Computed values

PET-OMat-S (machine-learned potential) run on antifluorite Mg₂Ge (space group No. 225) finished: volume = 22.0 A^3/atom
r2SCAN run on monoclinic FeCu₄Se₃S (space group No. 8) finished: volume = 18.5 A^3/atom
PBEsol run on Ta3Mo3Si8 (space group Amm2) finished: volume = 14.3 A^3/atom
r2SCAN run on tetragonal barium magnesium silicide (BaMg₂Si₂) (space group No. 139) finished: volume = 23.9 A^3/atom [experimental value: volume = 23.98 Å³/atom (diffraction)]
PET-MAD-S 1.6 (machine-learned potential) run on rhombohedral ordered Cd₀.₂₅Hg₀.₇₅Se₀.₇₅S₀.₂₅ (space group No. 160) finished: volume = 28.6 A^3/atom
PET-MAD-S 1.6 (machine-learned potential) run on monoclinic ordered Hf₂Zr₀.₂₅Ti₀.₇₅N (space group No. 12) finished: volume = 16.5 A^3/atom
B3PW91 run on K2FeRuS6 (space group R3m) finished: volume = 22.7 A^3/atom
r²SCAN+D3(BJ) run on monoclinic Bi₆SeS₅Te₃ (space group No. 8) finished: volume = 29.2 A^3/atom
PBEsol run on Fe3RuAl12 (space group Amm2) finished: volume = 15.7 A^3/atom
PET-MAD-S 1.6 (machine-learned potential) run on orthorhombic francium sodium phosphide (FrNa₂P) (space group No. 59) finished: volume = 32.2 A^3/atom
MACE-MPA-0 (machine-learned potential) run on cubic palladium nickel antimonide (PdNiSb) (space group No. 216) finished: volume = 17.7 A^3/atom
HSE06 run on orthorhombic ruthenium nickel aluminum silicide (Ru₂Ni₃Al₂Si₃) (space group No. 38) finished: volume = 11.7 A^3/atom
PBEsol run on PuRh3 (space group Pm-3m) finished: volume = 15.2 A^3/atom [experimental value: volume = 16.11 Å³/atom (diffraction)]
PBEsol run on monoclinic LaGaTeSe (space group No. 6) finished: volume = 26.2 A^3/atom
r²SCAN+SOC run on tetragonal intermetallic SrMg₂AuGa (space group No. 107) finished: volume = 23.8 A^3/atom
EAM (force field) run on tetragonal intermetallic Ag₄Cu (space group No. 129) finished: volume = 16.0 A^3/atom